formula  symmetry  system  theory  calculated direct gap Eg,dir [eV]  expt.
titanium orthosilicate  #186  -  GW (G₀W₀@PBEsol)  7.195  -
Co3InSnS2  R-3m  -  GW (G₀W₀@PBE)  0.617  -
MgHg2Zn3Se6  #157  -  DFT (PBE)  0.714  -
antimony tritelluride  -  isolated sheet, strained +0.5% along both in-plane axes  hybrid DFT (HSE06)  1.143  -
CaZnCl4  -  isolated sheet  HSE06@PBE  5.698  -
BaPbTiSnO6  #216  ε_[001] = -2.4%, uniaxial  HSEsol  4.329  -
ZrGeSi2O8  #5  -  PBE0@PBE  7.321  -
WSSe  P-6m2  -  DFT (LDA)  0.981  WSSe (alloy, P63/mmc): optical gap 1.77 eV (1 layer, micro-photoluminescence peak)
ZrSn3S8  -  isolated sheet, strained +1.2% along both in-plane axes  DFT (LDA)  1.004  -
Al2AsSb  R3m  -  GW (G₀W₀@PBE)  1.275  -
GeSiN2O  #8  ε_[010] = -1.5%, uniaxial  HSE06@PBE  4.879  -
Cd4SbB3O10  #8  -  HSE06@PBE  3.965  -
wurtzite beryllia  -  biaxially strained by -1% in the (0001) plane  GW (G₀W₀@PBEsol)  10.56  unstrained BeO (wurtzite, P63mc): band gap 10.6 eV
ordered GaTe0.5Se0.25S0.25  #8  -  vdW-DF  0.902  -
perovskite-type RbNbO3  Amm2  -  DFT (r2SCAN)  3.624  -
HfZr3Se8  P-4m2  -  revPBE  0.390  -
sodalite-type Cd4Al6O12S  -  uniaxial ε_[111] = -3%, ε⊥ = 0  HSE06@PBE  4.380  -
lead tetrafluoride  #139  -  HSEsol  3.806  -
ordered RbCl0.6Br0.4  #71  biaxially strained by +0.5% in the (001) plane  HSE06@PBE  5.680  -
BaCaTi2O6  Cm  on the lattice of BaSrTi2O6  hybrid DFT (HSE06)  3.918  -
Al2GaP2As  #156  -  DFT (PBEsol)  1.665  -
ordered Ga0.2Al0.8As  #82  lattice parameters set to GaAl4P5 values  r2SCAN+D3(BJ)  2.196  -
TiWO5  #6  -  r2SCAN0  3.534  -
ferroelectric lithium tantalate  -  -  HSE06@PBE  5.678  smallest direct gap 4.9 eV (298 K)
hexagonal cadmium(II) sulfide  -  -  DFT (PBE)  1.108  band gap 2.42 eV (wurtzite, at Γ)
ordered GaTe0.25Se0.75  #156  biaxially strained by -1% in the (0001) plane  r2SCAN+D4  1.083  -
ordered Mg0.375Cd0.125Zn0.5O  #6  ε_[001] = -1%, uniaxial  DFT (PBEsol)  0.861  -
WSeTe  P-6m2  -1% biaxial strain in the (0001) plane  LDA (VWN)  0.778  -
GeBiSbTe4  -  sheet  DFT (PBE)  0.550  -
ordered MoSe1.5Te0.5  #156  -3% (0001) biaxial strain, out-of-plane dimension fixed  DFT (r2SCAN)  1.205  MoSe1.5Te0.5 (alloy, P63/mmc): optical gap 1.42 eV (1 layer, photoluminescence peak)
In2Mn2O7  #227  alternating spin-up and spin-down (001) planes  DFT (PBEsol)  0.552  -
yttrium niobate  #115  -  HSE06+D3(BJ)  3.506  YNbO4 (C2/c): band gap 4.1 eV